Computed values

[r2SCAN meta-GGA] ZnCd4S4Se [Cm, No. 8]: mean nearest-neighbour (NN) distance of cadmium for a coordination number of 4 = 2.562 Å, mean nearest-neighbour (NN) distance of zinc for a coordination number of 4 = 2.396 Å
[DFT (PBEsol)] Hf2TaNbC4 [C2/m, No. 12], neutral vacant Hf site (VHf) (site 1 of 3), periodic cell with 32 atoms: electronic DOS in a window of about ±0.4 eV centered on the Fermi energy = 0.238 states/eV per atom
[r2SCAN meta-GGA] GeSiO4 [Cmmm], neutral Si vacancy, 24-atom cell: average outward displacement of the defect's nearest neighbors = 0.129 Å, largest atomic shift in the host crystal = 0.191 Å
[revPBE] HfZrTaN3 [C2]: electronic DOS in a window of about ±0.4 eV centered on the Fermi energy = 0.331 states/eV per atom
[DFT-LDA] LaNiBN [P4/nmm, No. 129], Cu substitutional on Ni (CuNi), 1-in-8 replacement: electronic DOS in a window of about ±0.4 eV centered on the Fermi energy = 0.389 states/eV per atom
[PBE+D3(BJ)] Bi3SbTe6 [Cm, No. 8], two-dimensional structure, 1 ML: ionisation energy = 5.2 eV
[DFT-LDA] PdPtTe2 [R3m, No. 160], neutral native Pd interstitial (Pd(i)), 28-atom cell, chemical potentials of the pure elements (remark: doubtful: it includes the strain energy of another functional's geometry): E_f = -0.3 eV
[DFT (PBE)] Li2Fe2PAs [P4mm, No. 99]: electronic DOS in a window of about ±0.4 eV centered on the Fermi energy = 0.547 states/eV per atom, spin polarization around the Fermi energy = -20.29 %, largest local magnetic moment (spin contribution) = 0.228 μB
[RPBE] WC-type niobium nitride(11-20) surface [P-6m2, No. 187], film 5.9 angstroms in thickness (remark: doubtful: it includes the strain energy of another functional's geometry): surface energy = 2.6 J/m^2
[DFT (PBEsol)] B1 scandium nitride, neutral H in an interstitial position (H(i)), periodic cell with 32 atoms: largest atomic shift in the host crystal = 0.122 Å
[DFT (PBE)] GeSi2 [C2/m], (001) surface, 3.8 Å film, hydrogen-capped: slab thickness between the outermost non-H nuclei = 2.808 Å, shortest distance between non-H atoms = 2.358 Å
[SevenNet-0 (machine-learned potential)] ZnSiN2 (zinc silicon nitride) [R3m, No. 160], neutral Zn on the Si site (ZnSi), biaxial ε_∥ = -1.2%, (0001) plane in the ordered lattice's basis, cell size 28 atoms, μ_i at pure-element values: E_f = 2.5 eV
[PET-OMAD-S (machine-learned potential)] PtPdGeSi [Pm, No. 6], neutral vacant Si site (VSi) (next to 2 Pd and 4 Pt), 32-atom cell, chemical potentials of the pure elements: E_f = 1.6 eV
[DFT (PBEsol)] PtHg2GaPb2(11-20) surface [R-3m, No. 166], film 9.5 angstroms in thickness: electronic DOS in a window of about ±0.2 eV centered on the Fermi energy = 0.413 states/eV per atom
[LAK] GaAlN2 [R3m, No. 160], neutral vacant N site (VN) (next to 3 Al and 1 Ga), 28-atom cell, chemical potentials of the pure elements (remark: doubtful: it includes the strain energy of another functional's geometry): E_f = 6.0 eV
[PBE+D3(BJ)] BiSeCl [Pnma]: formation energy = -0.7 eV per atom
[DFT-LDA] SiGe [Cm], (010) surface, 4.0 Å film, hydrogen-capped: CBM depth below vacuum = 2.9 eV
[PET-MAD-S 1.6 (machine-learned potential)] Y2ScInN4(11-20) surface [R3m, No. 160], film 6.7 angstroms in thickness: surface energy = 2.1 J/m^2
[DFT (PBE)] Pt2Pd3 [C2/m, No. 12]: V/N = 15 Å3/atom
[DFT-LDA] MgZn3O4(11-20) surface [P3m1, No. 156], film 6.4 angstroms in thickness: calculated E_g = 1.8 eV [lab value: MgZn3O4 (alloy, P63mc): band gap 3.83 eV (film, optical absorption)]
[DFT (PBE)] WMoSi4(100) surface [Cmmm, No. 65], film 6.8 angstroms in thickness: workfunction = 4.2 eV
[DFT (PBEsol)] γ-TiAl [P4/mmm], (110) surface, 10.0 Å film: workfunction = 4.1 eV
[AM05] CoCu(100) surface [C2/m, No. 12], film 12.1 angstroms in thickness: workfunction = 4.8 eV
[DFT (PBE)] CuAlTe2 (copper aluminum ditelluride) [I-42d, No. 122], (110) face, film 4.3 angstroms in thickness: CBM depth below vacuum = 3.6 eV
[DFT (PBEsol)] MgZn3S2Se2 [P3m1], (11-20) surface, 9.8 Å film: CBM depth below vacuum = 3.6 eV
[DFT (PBEsol)] TiSn3S7Te [R3m], neutral S vacancy (site 3 of 3), 24-atom cell, from the pure elements (remark: doubtful: it includes the strain energy of another functional's geometry): E_f = 1.1 eV
[PW91] GeTe (germanium telluride) [P63/mmc, No. 194] (remark: doubtful: it includes the strain energy of another functional's geometry): formation energy = 0.0 eV per atom [lab value: GeTe (R3m): formation enthalpy -7.8 kcal/mol (298 K)]
[PBE+D3(BJ)] BaB6 (barium hexaboride) [Pm-3m, No. 221], Cs substitutional on Ba (CsBa), 1-in-4 replacement (remark: doubtful: it includes the strain energy of another functional's geometry): substitution energy = 4.0 eV
[r2SCAN meta-GGA] Ta2VC3 [I4/mmm, No. 139]: lattice constant a = 3.099 Å, lattice parameter c = 13.22 Å
[DFT (PBEsol)] InAl4P3As2 [Imm2, No. 44], Zn substitutional on Al (ZnAl) (site 3 of 4), 1-in-12 replacement: substitution energy = 1.4 eV
[PBE+rVV10L] Co2CuAg [P-6m2, No. 187], Au substitutional on Co (AuCo) (next to 6 Co and 6 Cu), 25% Au doping: electronic DOS in a window of about ±0.4 eV centered on the Fermi energy = 0.884 states/eV per atom, spin polarization around the Fermi energy = -63.64 %, largest local magnetic moment (spin contribution) = 1.775 μB
[r2SCAN meta-GGA] SnGeTe2(010) surface [Cm, No. 8], film 4.3 angstroms in thickness: calculated E_g = 0.6 eV